First-principles data

Compound & Space group & Case & Functional & Remark & Result & observed \\
\hline
stannite Cu2ZnSiTe4 & I-42m & temperature: 300 & Boltzmann equation in r2SCAN+rVV10 & - & orientation-averaged phonon thermal conductivity at room temperature from r²SCAN Boltzmann transport calculations 9.38 W/mK; minimum over directions of the lattice thermal conductivity κl at room temperature from r2SCAN Boltzmann transport 8.04 W/mK; highest-to-lowest directional ratio of lattice thermal conductivity κl at room temperature obtained by solving the BTE with r2SCAN force constants 1.25; average frequency-normalised phonon linewidth at room temperature (Boltzmann transport, r2SCAN) 1.04 %; coherence fraction κC/(κP + κC) at room temperature from r2SCAN BTE calculations 1.03 % & - \\
BeZnO₂ & I-42d, No. 122 & temperature: 300, grain: 20 & Boltzmann equation in r2SCAN & - & orientation-averaged phonon thermal conductivity at room temperature from r²SCAN Boltzmann transport calculations 26.78 W/mK; minimum over directions of the lattice thermal conductivity κl at room temperature from r2SCAN Boltzmann transport 23.50 W/mK; highest-to-lowest directional ratio of lattice thermal conductivity κl at room temperature obtained by solving the BTE with r2SCAN force constants 1.21; average frequency-normalised phonon linewidth at room temperature (Boltzmann transport, r2SCAN) 0.90 %; coherence fraction κC/(κP + κC) at room temperature from r2SCAN BTE calculations 1.13 %; average lattice thermal conductivity at room temperature for a grain size of 20 nm (r2SCAN) 5.8 W/mK & - \\
double perovskite TaAlSr₂O₆ & - & temperature: 300 & Boltzmann equation in r2SCAN & - & orientation-averaged phonon thermal conductivity at room temperature from r²SCAN Boltzmann transport calculations 9.07 W/mK; minimum over directions of the lattice thermal conductivity κl at room temperature from r2SCAN Boltzmann transport 9.07 W/mK; highest-to-lowest directional ratio of lattice thermal conductivity κl at room temperature obtained by solving the BTE with r2SCAN force constants 1.00; average frequency-normalised phonon linewidth at room temperature (Boltzmann transport, r2SCAN) 1.89 %; coherence fraction κC/(κP + κC) at room temperature from r2SCAN BTE calculations 7.60 % & - \\
Pt₈Y₈O₂₇ & Pmm2, No. 25 & temperature: 300, grain: 50 & Boltzmann equation in r2SCAN & - & orientation-averaged phonon thermal conductivity at room temperature from r²SCAN Boltzmann transport calculations 13.87 W/mK; minimum over directions of the lattice thermal conductivity κl at room temperature from r2SCAN Boltzmann transport 13.42 W/mK; highest-to-lowest directional ratio of lattice thermal conductivity κl at room temperature obtained by solving the BTE with r2SCAN force constants 1.09; average frequency-normalised phonon linewidth at room temperature (Boltzmann transport, r2SCAN) 1.39 %; coherence fraction κC/(κP + κC) at room temperature from r2SCAN BTE calculations 3.63 %; average lattice thermal conductivity at room temperature for a grain size of 50 nm (r2SCAN) 4.1 W/mK & - \\
MgAs2O6 & P-31m & temperature: 300 & Boltzmann equation in r2SCAN & - & orientation-averaged phonon thermal conductivity at room temperature from r²SCAN Boltzmann transport calculations 19.72 W/mK; minimum over directions of the lattice thermal conductivity κl at room temperature from r2SCAN Boltzmann transport 9.36 W/mK; highest-to-lowest directional ratio of lattice thermal conductivity κl at room temperature obtained by solving the BTE with r2SCAN force constants 2.66; average frequency-normalised phonon linewidth at room temperature (Boltzmann transport, r2SCAN) 0.89 %; coherence fraction κC/(κP + κC) at room temperature from r2SCAN BTE calculations 1.43 % & - \\
DySi3O & P-3m1 & temperature: 300 & Boltzmann equation in r2SCAN+rVV10 & - & orientation-averaged phonon thermal conductivity at room temperature from r²SCAN Boltzmann transport calculations 16.60 W/mK; mean fractional phonon linewidth ⟨Γ/ω⟩ at room temperature from vdW-corrected r²SCAN 0.8 %; coherence fraction κC/(κP + κC) at room temperature from r2SCAN BTE calculations 2.40 % & - \\
ScSbO₄ & Cmmm, No. 65 & temperature: 300 & Boltzmann equation in r2SCAN & - & orientation-averaged phonon thermal conductivity at room temperature from r²SCAN Boltzmann transport calculations 34.41 W/mK; minimum over directions of the lattice thermal conductivity κl at room temperature from r2SCAN Boltzmann transport 20.15 W/mK; highest-to-lowest directional ratio of lattice thermal conductivity κl at room temperature obtained by solving the BTE with r2SCAN force constants 2.60; average frequency-normalised phonon linewidth at room temperature (Boltzmann transport, r2SCAN) 0.94 %; coherence fraction κC/(κP + κC) at room temperature from r2SCAN BTE calculations 0.78 % & - \\
Ba3GaN3 & Pnma & temperature: 300 & Boltzmann equation in r2SCAN & - & orientation-averaged phonon thermal conductivity at room temperature from r²SCAN Boltzmann transport calculations 1.36 W/mK; minimum over directions of the lattice thermal conductivity κl at room temperature from r2SCAN Boltzmann transport 0.96 W/mK; highest-to-lowest directional ratio of lattice thermal conductivity κl at room temperature obtained by solving the BTE with r2SCAN force constants 1.85; average frequency-normalised phonon linewidth at room temperature (Boltzmann transport, r2SCAN) 4.48 %; coherence fraction κC/(κP + κC) at room temperature from r2SCAN BTE calculations 19.96 % & - \\
Nb₆MgO₁₆ & P1, No. 1 & temperature: 300 & Boltzmann equation in r2SCAN & - & orientation-averaged phonon thermal conductivity at room temperature from r²SCAN Boltzmann transport calculations 3.26 W/mK; minimum over directions of the lattice thermal conductivity κl at room temperature from r2SCAN Boltzmann transport 1.99 W/mK; highest-to-lowest directional ratio of lattice thermal conductivity κl at room temperature obtained by solving the BTE with r2SCAN force constants 2.65; average frequency-normalised phonon linewidth at room temperature (Boltzmann transport, r2SCAN) 4.17 %; coherence fraction κC/(κP + κC) at room temperature from r2SCAN BTE calculations 32.85 % & - \\
Ag₂SiTe₃ & Cmc2₁, No. 36 & temperature: 300 & Boltzmann equation in r2SCAN+rVV10 & - & orientation-averaged phonon thermal conductivity at room temperature from r²SCAN Boltzmann transport calculations 0.57 W/mK; minimum over directions of the lattice thermal conductivity κl at room temperature from r2SCAN Boltzmann transport 0.55 W/mK; highest-to-lowest directional ratio of lattice thermal conductivity κl at room temperature obtained by solving the BTE with r2SCAN force constants 1.08; average frequency-normalised phonon linewidth at room temperature (Boltzmann transport, r2SCAN) 6.39 %; coherence fraction κC/(κP + κC) at room temperature from r2SCAN BTE calculations 16.74 % & - \\
AlAuZn₂Te₄ & I-42m, No. 121 & temperature: 300 & Boltzmann equation in r2SCAN & - & orientation-averaged phonon thermal conductivity at room temperature from r²SCAN Boltzmann transport calculations 1.40 W/mK; minimum over directions of the lattice thermal conductivity κl at room temperature from r2SCAN Boltzmann transport 1.14 W/mK; highest-to-lowest directional ratio of lattice thermal conductivity κl at room temperature obtained by solving the BTE with r2SCAN force constants 1.33; average frequency-normalised phonon linewidth at room temperature (Boltzmann transport, r2SCAN) 3.63 %; coherence fraction κC/(κP + κC) at room temperature from r2SCAN BTE calculations 7.32 % & - \\
WBi₆O₁₂ & R-3, No. 148 & temperature: 300 & Boltzmann equation in r2SCAN+rVV10 & - & orientation-averaged phonon thermal conductivity at room temperature from r²SCAN Boltzmann transport calculations 1.96 W/mK; minimum over directions of the lattice thermal conductivity κl at room temperature from r2SCAN Boltzmann transport 1.69 W/mK; highest-to-lowest directional ratio of lattice thermal conductivity κl at room temperature obtained by solving the BTE with r2SCAN force constants 1.47; average frequency-normalised phonon linewidth at room temperature (Boltzmann transport, r2SCAN) 4.97 %; coherence fraction κC/(κP + κC) at room temperature from r2SCAN BTE calculations 25.63 % & - \\
Al₃AgSb₂Te₂ & P-4m2, No. 115 & temperature: 300 & Boltzmann equation in r2SCAN+rVV10 & - & orientation-averaged phonon thermal conductivity at room temperature from r²SCAN Boltzmann transport calculations 3.59 W/mK; smallest principal value of the lattice thermal conductivity tensor at room temperature from r²SCAN with van der Waals interactions 1.33 W/mK; lattice thermal conductivity anisotropy κ_max/κ_min at room temperature (dispersion-corrected r2SCAN) 3.5; mean fractional phonon linewidth ⟨Γ/ω⟩ at room temperature from vdW-corrected r²SCAN 1.5 %; coherence fraction κC/(κP + κC) at room temperature from r2SCAN BTE calculations 1.82 % & - \\
Al₃GaO₆ & Cm, No. 8 & temperature: 300, grain: 20 & Boltzmann equation in r2SCAN & - & orientation-averaged phonon thermal conductivity at room temperature from r²SCAN Boltzmann transport calculations 25.74 W/mK; minimum over directions of the lattice thermal conductivity κl at room temperature from r2SCAN Boltzmann transport 18.46 W/mK; highest-to-lowest directional ratio of lattice thermal conductivity κl at room temperature obtained by solving the BTE with r2SCAN force constants 1.92; average frequency-normalised phonon linewidth at room temperature (Boltzmann transport, r2SCAN) 0.84 %; coherence fraction κC/(κP + κC) at room temperature from r2SCAN BTE calculations 1.27 %; average lattice thermal conductivity at room temperature for a grain size of 20 nm (r2SCAN) 8.4 W/mK & - \\
Sr₂AgSc₂Ge₂VO₁₂ & I4₁/acd, No. 142 & temperature: 300 & Boltzmann equation in r2SCAN & - & orientation-averaged phonon thermal conductivity at room temperature from r²SCAN Boltzmann transport calculations 1.74 W/mK; minimum over directions of the lattice thermal conductivity κl at room temperature from r2SCAN Boltzmann transport 1.61 W/mK; highest-to-lowest directional ratio of lattice thermal conductivity κl at room temperature obtained by solving the BTE with r2SCAN force constants 1.24; average frequency-normalised phonon linewidth at room temperature (Boltzmann transport, r2SCAN) 2.78 %; coherence fraction κC/(κP + κC) at room temperature from r2SCAN BTE calculations 42.34 % & - \\
AlTaO4 & I41md & temperature: 300 & Boltzmann equation in r2SCAN & - & orientation-averaged phonon thermal conductivity at room temperature from r²SCAN Boltzmann transport calculations 10.87 W/mK; minimum over directions of the lattice thermal conductivity κl at room temperature from r2SCAN Boltzmann transport 10.67 W/mK; highest-to-lowest directional ratio of lattice thermal conductivity κl at room temperature obtained by solving the BTE with r2SCAN force constants 1.03; average frequency-normalised phonon linewidth at room temperature (Boltzmann transport, r2SCAN) 1.88 %; coherence fraction κC/(κP + κC) at room temperature from r2SCAN BTE calculations 4.38 % & AlTaO4 (C2/m): thermal conductivity = 3.9 W/(m K) (polycrystal, 94.5% dense, 298 K, laser flash with DSC heat capacity) \\
CuSi₂O₅ & Pnma, No. 62 & temperature: 300 & Boltzmann equation in r2SCAN & without scattering by spins & orientation-averaged phonon thermal conductivity at room temperature from r²SCAN Boltzmann transport calculations 6.60 W/mK; r2SCAN phonon thermal conductivity κph in the direction of poorest heat conduction at room temperature 1.99 W/mK; lattice thermal conductivity anisotropy κ_max/κ_min at room temperature (r2SCAN) 6.7 & - \\
ScLuH₂O₂ & P-4m2, No. 115 & temperature: 300, grain: 20 & Boltzmann equation in r2SCAN & - & orientation-averaged phonon thermal conductivity at room temperature from r²SCAN Boltzmann transport calculations 13.36 W/mK; minimum over directions of the lattice thermal conductivity κl at room temperature from r2SCAN Boltzmann transport 11.17 W/mK; highest-to-lowest directional ratio of lattice thermal conductivity κl at room temperature obtained by solving the BTE with r2SCAN force constants 1.29; average frequency-normalised phonon linewidth at room temperature (Boltzmann transport, r2SCAN) 2.00 %; coherence fraction κC/(κP + κC) at room temperature from r2SCAN BTE calculations 1.00 %; average lattice thermal conductivity at room temperature for a grain size of 20 nm (r2SCAN) 4.6 W/mK & - \\
K₃OI & Pm-3m, No. 221 & temperature: 300 & Boltzmann equation in r2SCAN & - & orientation-averaged phonon thermal conductivity at room temperature from r²SCAN Boltzmann transport calculations 0.86 W/mK; minimum over directions of the lattice thermal conductivity κl at room temperature from r2SCAN Boltzmann transport 0.86 W/mK; highest-to-lowest directional ratio of lattice thermal conductivity κl at room temperature obtained by solving the BTE with r2SCAN force constants 1.00; average frequency-normalised phonon linewidth at room temperature (Boltzmann transport, r2SCAN) 6.20 %; coherence fraction κC/(κP + κC) at room temperature from r2SCAN BTE calculations 14.00 % & - \\
YCo4Sn3Sb9 & R3 & temperature: 300 & Boltzmann equation in r2SCAN+rVV10 & - & orientation-averaged phonon thermal conductivity at room temperature from r²SCAN Boltzmann transport calculations 0.84 W/mK; minimum over directions of the lattice thermal conductivity κl at room temperature from r2SCAN Boltzmann transport 0.81 W/mK; highest-to-lowest directional ratio of lattice thermal conductivity κl at room temperature obtained by solving the BTE with r2SCAN force constants 1.06; average frequency-normalised phonon linewidth at room temperature (Boltzmann transport, r2SCAN) 2.59 %; coherence fraction κC/(κP + κC) at room temperature from r2SCAN BTE calculations 27.43 % & - \\
SnCdCs₂Te₄ & I-42m, No. 121 & temperature: 300 & Boltzmann equation in r2SCAN+rVV10 & - & orientation-averaged phonon thermal conductivity at room temperature from r²SCAN Boltzmann transport calculations 0.94 W/mK; minimum over directions of the lattice thermal conductivity κl at room temperature from r2SCAN Boltzmann transport 0.72 W/mK; highest-to-lowest directional ratio of lattice thermal conductivity κl at room temperature obtained by solving the BTE with r2SCAN force constants 1.92; mean fractional phonon linewidth ⟨Γ/ω⟩ at room temperature from vdW-corrected r²SCAN 2.4 %; coherence fraction κC/(κP + κC) at room temperature in vdW-corrected r2SCAN 7.00 % & - \\
Sn₁₅Al₃NaK₂ & P1, No. 1 & temperature: 300 & Boltzmann equation in r2SCAN+rVV10 & - & orientation-averaged phonon thermal conductivity at room temperature from r²SCAN Boltzmann transport calculations 0.58 W/mK; minimum over directions of the lattice thermal conductivity κl at room temperature from r2SCAN Boltzmann transport 0.52 W/mK; highest-to-lowest directional ratio of lattice thermal conductivity κl at room temperature obtained by solving the BTE with r2SCAN force constants 1.32; average frequency-normalised phonon linewidth at room temperature (Boltzmann transport, r2SCAN) 4.23 % & - \\
KPb4LaSe6 & I41/amd & temperature: 300 & Boltzmann equation in r2SCAN+rVV10 & - & orientation-averaged phonon thermal conductivity at room temperature from r²SCAN Boltzmann transport calculations 1.30 W/mK; minimum over directions of the lattice thermal conductivity κl at room temperature from r2SCAN Boltzmann transport 0.97 W/mK; highest-to-lowest directional ratio of lattice thermal conductivity κl at room temperature obtained by solving the BTE with r2SCAN force constants 1.52; average frequency-normalised phonon linewidth at room temperature (Boltzmann transport, r2SCAN) 7.36 % & - \\
IrThSb & F-43m, No. 216 & temperature: 300 & Boltzmann equation in r2SCAN & - & orientation-averaged phonon thermal conductivity at room temperature from r²SCAN Boltzmann transport calculations 1.71 W/mK; minimum over directions of the lattice thermal conductivity κl at room temperature from r2SCAN Boltzmann transport 1.71 W/mK; highest-to-lowest directional ratio of lattice thermal conductivity κl at room temperature obtained by solving the BTE with r2SCAN force constants 1.00; average frequency-normalised phonon linewidth at room temperature (Boltzmann transport, r2SCAN) 4.84 %; coherence fraction κC/(κP + κC) at room temperature from r2SCAN BTE calculations 8.37 % & - \\
Cu2Mg2Hg3CdGa2Te10 & C2 & temperature: 300 & Boltzmann equation in r2SCAN & - & orientation-averaged phonon thermal conductivity at room temperature from r²SCAN Boltzmann transport calculations 0.82 W/mK; minimum over directions of the lattice thermal conductivity κl at room temperature from r2SCAN Boltzmann transport 0.51 W/mK; highest-to-lowest directional ratio of lattice thermal conductivity κl at room temperature obtained by solving the BTE with r2SCAN force constants 1.96; average frequency-normalised phonon linewidth at room temperature (Boltzmann transport, r2SCAN) 3.72 %; coherence fraction κC/(κP + κC) at room temperature from r2SCAN BTE calculations 14.19 % & - \\
Al₃GaN₄ & P6₃mc, No. 186 & temperature: 300 & Boltzmann equation in r2SCAN & - & orientation-averaged phonon thermal conductivity at room temperature from r²SCAN Boltzmann transport calculations 128.97 W/mK; r2SCAN phonon thermal conductivity κph in the direction of poorest heat conduction at room temperature 127 W/mK; highest-to-lowest directional ratio of lattice thermal conductivity κl at room temperature obtained by solving the BTE with r2SCAN force constants 1.04; average frequency-normalised phonon linewidth at room temperature (Boltzmann transport, r2SCAN) 0.25 %; coherence fraction κC/(κP + κC) at room temperature from r2SCAN BTE calculations 0.24 % & - \\
LiLa₂O₆As & P2/c, No. 13 & temperature: 300 & Boltzmann equation in r2SCAN & - & orientation-averaged phonon thermal conductivity at room temperature from r²SCAN Boltzmann transport calculations 5.56 W/mK; r2SCAN phonon thermal conductivity κph in the direction of poorest heat conduction at room temperature 2.73 W/mK; lattice thermal conductivity anisotropy κ_max/κ_min at room temperature (r2SCAN) 2.6; r2SCAN average phonon linewidth-to-frequency ratio at room temperature 2.1 %; coherence fraction κC/(κP + κC) at room temperature from r2SCAN BTE calculations 6.79 % & - \\
Nb₃TiO₆ & R-3, No. 148 & temperature: 300, grain: 50 & Boltzmann equation in r2SCAN & - & orientation-averaged phonon thermal conductivity at room temperature from r²SCAN Boltzmann transport calculations 11.71 W/mK; minimum over directions of the lattice thermal conductivity κl at room temperature from r2SCAN Boltzmann transport 11.04 W/mK; highest-to-lowest directional ratio of lattice thermal conductivity κl at room temperature obtained by solving the BTE with r2SCAN force constants 1.18; average frequency-normalised phonon linewidth at room temperature (Boltzmann transport, r2SCAN) 1.20 %; coherence fraction κC/(κP + κC) at room temperature from r2SCAN BTE calculations 2.82 %; average lattice thermal conductivity at room temperature for a grain size of 50 nm (r2SCAN) 4.3 W/mK & - \\
AlMgRbP₂ & P2/m, No. 10 & temperature: 300 & Boltzmann equation in r2SCAN & - & orientation-averaged phonon thermal conductivity at room temperature from r²SCAN Boltzmann transport calculations 4.91 W/mK; r2SCAN phonon thermal conductivity κph in the direction of poorest heat conduction at room temperature 2.44 W/mK; lattice thermal conductivity anisotropy κ_max/κ_min at room temperature (r2SCAN) 2.8; r2SCAN average phonon linewidth-to-frequency ratio at room temperature 1.1 %; coherence fraction κC/(κP + κC) at room temperature from r2SCAN BTE calculations 2.38 % & - \\
InLiSi & P6₃mc, No. 186 & temperature: 300 & Boltzmann equation in r2SCAN+rVV10 & - & orientation-averaged phonon thermal conductivity at room temperature from r²SCAN Boltzmann transport calculations 5.32 W/mK; minimum over directions of the lattice thermal conductivity κl at room temperature from r2SCAN Boltzmann transport 4.59 W/mK; highest-to-lowest directional ratio of lattice thermal conductivity κl at room temperature obtained by solving the BTE with r2SCAN force constants 1.48; mean fractional phonon linewidth ⟨Γ/ω⟩ at room temperature from vdW-corrected r²SCAN 3.4 %; coherence fraction κC/(κP + κC) at room temperature from r2SCAN BTE calculations 2.12 % & - \\
K2NaAgAl4S8 & P21/c & temperature: 300 & Boltzmann equation in r2SCAN+rVV10 & - & orientation-averaged phonon thermal conductivity at room temperature from r²SCAN Boltzmann transport calculations 0.74 W/mK; minimum over directions of the lattice thermal conductivity κl at room temperature from r2SCAN Boltzmann transport 0.58 W/mK; highest-to-lowest directional ratio of lattice thermal conductivity κl at room temperature obtained by solving the BTE with r2SCAN force constants 1.42; mean fractional phonon linewidth ⟨Γ/ω⟩ at room temperature from vdW-corrected r²SCAN 4.8 %; coherence fraction κC/(κP + κC) at room temperature in vdW-corrected r2SCAN 58 % & - \\
ZnMg₂S₃ & I-4m2, No. 119 & temperature: 300, grain: 20 & Boltzmann equation in r2SCAN & - & orientation-averaged phonon thermal conductivity at room temperature from r²SCAN Boltzmann transport calculations 16.22 W/mK; minimum over directions of the lattice thermal conductivity κl at room temperature from r2SCAN Boltzmann transport 10.97 W/mK; highest-to-lowest directional ratio of lattice thermal conductivity κl at room temperature obtained by solving the BTE with r2SCAN force constants 1.72; average frequency-normalised phonon linewidth at room temperature (Boltzmann transport, r2SCAN) 0.89 %; coherence fraction κC/(κP + κC) at room temperature from r2SCAN BTE calculations 0.87 %; average lattice thermal conductivity at room temperature for a grain size of 20 nm (r2SCAN) 4.5 W/mK & - \\